Within r2SCAN+D4, Tl (P63/mmc) (at 0.5 GPa) is found to have a DOS near E$_F$ (about ±0.2 eV) of 0.407 states/eV per atom and a mean magnitude of the group velocity on the Fermi surface of 11.50 10⁵ m/s. Within r2SCAN, Ir is found to have a DOS near E$_F$ (about ±0.2 eV) of 0.877 states/eV per atom, a mean magnitude of the group velocity on the Fermi surface of 8.174 10⁵ m/s, a Hill shear modulus of 239.4 GPa, a VRH Young's modulus of 593.2 GPa, an elastic tensor component C$_{11}$ of 635.4 GPa and an elastic tensor component C$_{12}$ of 250.4 GPa. As measured, it has a shear modulus of 208.88 GPa (A1 (fcc)), a Young's modulus of 524 GPa (fcc), a C11 of 600 GPa (single crystal, 294 K) and a C12 of 242 GPa (single crystal, 300 K). Within PBE, MoPt (Pmma) is found to have a DOS near E$_F$ (about ±0.2 eV) of 0.734 states/eV per atom and a mean magnitude of the group velocity on the Fermi surface of 3.692 10⁵ m/s. delta′-NbN (P63/mmc) was studied in r2SCAN, where its DOS near E$_F$ (about ±0.2 eV) equals 0.174 states/eV per atom, its mean magnitude of the group velocity on the Fermi surface equals 4.572 10⁵ m/s, its isotropically averaged Drude plasma energy equals 3.089 eV, its ω$_p$ (basal plane) equals 2.893 eV, its free-carrier plasma energy in the c direction equals 3.447 eV and its ρ$_{0λ}$ averaged over transport directions equals 25.21 10⁻¹⁶ Ω m². As measured, NbN (Fm-3m) has a plasma energy of 8.89 eV (film, Drude-Lorentz fit to a published dielectric function) and a plasma energy of 7.17 eV (film, 295 K, Drude-Lorentz fit to published optical spectra). Within LDA (VWN), NaTl-type NaIn is found to have a DOS near E$_F$ (about ±0.2 eV) of 0.244 states/eV per atom and a mean magnitude of the group velocity on the Fermi surface of 7.650 10⁵ m/s. Cu (Fm-3m) (at 12 GPa) was studied in r2SCAN, where its DOS near E$_F$ (about ±0.2 eV) equals 0.275 states/eV per atom, its mean magnitude of the group velocity on the Fermi surface equals 11.61 10⁵ m/s, its isotropically averaged Drude plasma energy equals 9.538 eV and its ρ$_{0λ}$ averaged over transport directions equals 6.304 10⁻¹⁶ Ω m². Measurements on Cu (Fm-3m) at ambient pressure find a plasma energy of 9 eV (approximate, Drude plasma energy). Within RPBE, L12 ScPt$_3$ (under uniaxial strain of +1.5% in the [001] direction) is found to have a DOS near E$_F$ (about ±0.2 eV) of 0.675 states/eV per atom and a mean magnitude of the group velocity on the Fermi surface of 3.901 10⁵ m/s. Within AM05, B2 CoAl (Pm-3m) (at 12 GPa) is found to have a DOS near E$_F$ (about ±0.2 eV) of 0.357 states/eV per atom and a mean magnitude of the group velocity on the Fermi surface of 3.179 10⁵ m/s. Within vdW-DF-C09, ScPt$_2$Ga (No. 225) is found to have a DOS near E$_F$ (about ±0.2 eV) of 0.441 states/eV per atom and a mean magnitude of the group velocity on the Fermi surface of 7.140 10⁵ m/s. Within PBEsol, PdTe (No. 194) (lattice parameters set to ScTe values) is found to have a DOS near E$_F$ (about ±0.2 eV) of 0.628 states/eV per atom, an elastic tensor component C$_{11}$ of 56.41 GPa, an elastic tensor component C$_{12}$ of 52.33 GPa, an elastic tensor component C$_{13}$ of 41.77 GPa, an elastic tensor component C$_{33}$ of 45.23 GPa and an elastic tensor component C$_{44}$ of -0.45 GPa. Within r2SCAN, Ta (Im-3m) (+0.5% biaxial strain in the (001) plane) is found to have a DOS near E$_F$ (about ±0.2 eV) of 1.258 states/eV per atom, a mean magnitude of the group velocity on the Fermi surface of 6.154 10⁵ m/s, an isotropically averaged Drude plasma energy of 8.824 eV, an ω$_p$ (basal plane) of 8.774 eV, a free-carrier plasma energy in the c direction of 8.924 eV and a ρ$_{0λ}$ averaged over transport directions of 4.346 10⁻¹⁶ Ω m². Experimentally, unstrained Ta (Im-3m) has a plasma energy of 7.2 eV (295 K, Drude fit). Within LDA, B2 RuGa (Pm-3m) is found to have a DOS near E$_F$ (about ±0.2 eV) of 0.885 states/eV per atom and a mean magnitude of the group velocity on the Fermi surface of 4.837 10⁵ m/s. AlB2-type NbB$_2$ (No. 191) was studied in PBE, where its DOS near E$_F$ (about ±0.2 eV) equals 0.358 states/eV per atom, its mean magnitude of the group velocity on the Fermi surface equals 7.871 10⁵ m/s, its isotropically averaged Drude plasma energy equals 8.264 eV, its ω$_p$ (basal plane) equals 8.173 eV, its free-carrier plasma energy in the c direction equals 8.444 eV and its ρ$_{0λ}$ averaged over transport directions equals 6.142 10⁻¹⁶ Ω m². Within optB86b-vdW, WSiN$_2$ (No. 156) is found to have a DOS near E$_F$ (about ±0.2 eV) of 0.088 states/eV per atom. Within r2SCAN, TiWRhCu (No. 99) is found to have a DOS near E$_F$ (about ±0.2 eV) of 0.689 states/eV per atom, a mean magnitude of the group velocity on the Fermi surface of 2.844 10⁵ m/s, an isotropically averaged Drude plasma energy of 3.711 eV, an ω$_p$ (basal plane) of 4.065 eV, a free-carrier plasma energy in the c direction of 2.875 eV and a ρ$_{0λ}$ averaged over transport directions of 12.75 10⁻¹⁶ Ω m². Within PBE, Ta$_3$HfC$_4$ (No. 221) (lattice parameters set to Ta$_3$TiC$_4$ values) (remark: doubtful) is found to have a DOS near E$_F$ (about ±0.2 eV) of 0.274 states/eV per atom.